At the r2SCAN meta-GGA level, ferroelectric LiNbO3 in R3c (+2.4% uniaxial strain along [0001]) shows a volume of 10.7 Å³ per atom. When unstrained LiNbO3 (R3c) is measured, the volume is 10.63 Å³/atom (293 K, diffraction).
At the PET-MAD-S 1.6 (machine-learned potential) level, Rb3SbF6 in R3 shows a second-order elastic constant C44 of 5.67 GPa, a Poisson's ratio (Voigt–Reuss–Hill average) of 0.387, a vL (polycrystal) of 2.920 km/s, a shear sound speed (polycrystalline) of 1.252 km/s and an elastic Debye temperature θD of 153.8 K.
At the GGA-PBEsol level, delafossite CoO2Pd (+2.4% shear strain between [11-20] and [1-100]) shows a calculated bandgap energy of 0.00 eV. Experimentally, unstrained CoO2Pd (delafossite, R-3m) has a band gap of 0 eV (metallic, no gap).
According to GGA-PBEsol, CaO4W in I41/a (-2% uniaxial strain along [001]) has a lowest ω_opt(Γ) (< 0 if imaginary) of 80.87 cm-1, a mean electronic dielectric constant ε∞ of 3.974, a n_avg (long-wavelength limit, mean over directions) of 1.994 and a refractive index difference ne − no of 0.017. In the lab, unstrained CaO4W (I41/a) shows an electronic permittivity of 3.5 (single crystal, along c). In the lab, unstrained CaO4W (scheelite, I41/a) shows a refractive index of 1.92 (at 589 nm, mean index) and a size of the birefringence of 0.016 (at 589 nm, natural).
At the WC level, BCsH4 in F-43m shows a calculated lowest direct bandgap of 5.558 eV.
According to rVV10, ordered GaTe0.5Se0.5 in P-6m2 (-2.4% uniaxial strain along [11-20]) has a lowest ω_opt(Γ) (< 0 if imaginary) of 18.54 cm-1.
At the BEEF-vdW level, C4NbW3 in Amm2 shows a volume of 10.8 Å³ per atom.
According to HSE06 hybrid DFT, AuMoTi2 in Fm-3m has an electronic density of states near the Fermi level (within about 0.2 eV) of 0.768 states/eV per atom, a Fermi-surface average of vF of 3.638 10⁵ m/s, an arithmetic mean of the Voigt and Reuss shear moduli of 70.25 GPa, a VRH Young's modulus of 187.2 GPa, a second-order elastic constant C11 of 280.2 GPa and a second-order elastic constant C12 of 138.7 GPa.